Crystal, Symmetry, Case, Method, Result, observed
Zn2SnO4, Cmmm, -, LDA, formation energy -1.81 eV per atom, -
SrCaSc4O8, F-43m, +1.5% biaxial strain in the (110) plane, PBEsol, "energy relative to the unstrained cell 4.241 meV/atom; mean in-plane stress, positive in tension 3.364 GPa", -
trigonal Ge2MgS2Te, "P3m1, trigonal", -, HSEsol+SOC, volume 21.5 Å³ per atom, -
tetragonal BeSO4, "I-4, tetragonal", external pressure of 1.5 GPa, PBEsol, lattice constant a 4.427 Å; lattice constant c 6.917 Å; density 2.574 g/cm³; mean distance to the nearest neighbour 1.504 Å; shortest distance from O to its first shell of neighbours 1.481 Å; longest distance from O to its first shell of neighbours 1.617 Å, "BeSO4 (I-4) at ambient pressure: density 2.44 g/cm³ (298 K); BeSO4 (tetragonal, I-4) at ambient pressure: a = 4.493, c = 6.894 Å"
tetragonal AgY2AsTe2, "I-4m2, tetragonal", -, r²SCAN, volume 35.8 Å³ per atom, -
VS2IBr, P-1, on the lattice of NbS2IBr, LDA, computed smallest direct gap 0.727 eV, -
CaHfSe3, P-1, -, PET-MAD-S 1.6 (machine-learned potential), lowest optical phonon at the zone centre (negative if imaginary) 38.50 cm⁻¹, -
tetragonal OsO2, "P42/mnm, tetragonal", shear strain of +1.8% between the [110] and [001] directions, r²SCAN, computed band gap 0.00 eV, -
monoclinic ordered AgAlSe1.5Te0.5, "C2, monoclinic", -, MN15, computed band gap 3.47 eV, -
rhombohedral SrPb3S4, "R-3m, rhombohedral", under uniaxial strain of -0.5% in the [1-100] direction, r²SCAN, lattice constant a 4.226 Å; lattice constant c 41.65 Å; density 6.456 g/cm³; mean distance to the nearest neighbour 2.990 Å; shortest distance from S to its first shell of neighbours 2.988 Å; longest distance from S to its first shell of neighbours 3.015 Å, -
CuNbO3, C2/m, "+2.4% biaxial strain in the (001) plane, other dimensions held", DD-r2SCANH, computed band gap 2.37 eV, unstrained CuNbO3 (C2/m): optical gap 2.0 eV (at an unstated temperature)
cubic TiOsAl2, "F-43m, cubic", -, LAK, computed band gap 0.53 eV, -